Simulation summary

- GaB2N2P in P3m1: HSE06@PBE calculated band gap 1.76 eV
- KBaI3 in P4/mbm: HSE06@PBE calculated band gap 4.17 eV
- SnGe in P63/mmc: RPBE calculated band gap 0.00 eV
- tetragonal Rb5PI2 in P4/mmm, at a pressure of 0.5 GPa: PBE0@PBE calculated band gap 1.95 eV
- tetragonal NaInTe2 in I4/mcm, at a pressure of 1 GPa: PBE0 calculated band gap 1.93 eV
- hexagonal ordered AlSe0.5S0.5 in P-6m2: GW (G0W0@PBEsol) calculated band gap 2.15 eV
- CaFeSi2O6 hedenbergite, -2.25% uniaxial deformation along [001]: DFT (PBEsol) calculated band gap 0.23 eV
- tetragonal Cd2SnMgO4 in P4mm, at a pressure of 10 GPa: HSE03 calculated band gap 1.25 eV
- monoclinic Li6Hf2O7 in C2/c: HSE06@PBE calculated band gap 5.94 eV
- rhombohedral BaSc2TiO6 in R32: DFT (r2SCAN) calculated band gap 2.44 eV
- monoclinic ordered Ge1.5Si1.5N4 in C2, +2.25% biaxial (010) strain at constant perpendicular cell length: HSE06@PBE calculated band gap 3.56 eV
- orthorhombic NbCr2Si6 in C222, +2% biaxial (001) strain at constant perpendicular cell length: DFT (PBE) calculated band gap 0.00 eV
- hexagonal ordered GaSe0.5S0.5 in P-6m2: DFT (LDA) calculated band gap 1.03 eV
- monoclinic YIn2Cu3O6 in C2/m, +2.4% uniaxial deformation along [001]: r2SCAN+rVV10 calculated band gap 1.30 eV
- zinc-blende TiC in F-43m: hybrid DFT (HSE06) calculated band gap 1.14 eV
- orthorhombic PtSn4 in Ccce, ε_biax = -3.6% in the (001) plane: DFT (LDA) calculated band gap 0.00 eV [lab value: unstrained PtSn4 (orthorhombic PtSn4 type, Ccce): band gap 0 eV (metallic, no gap)]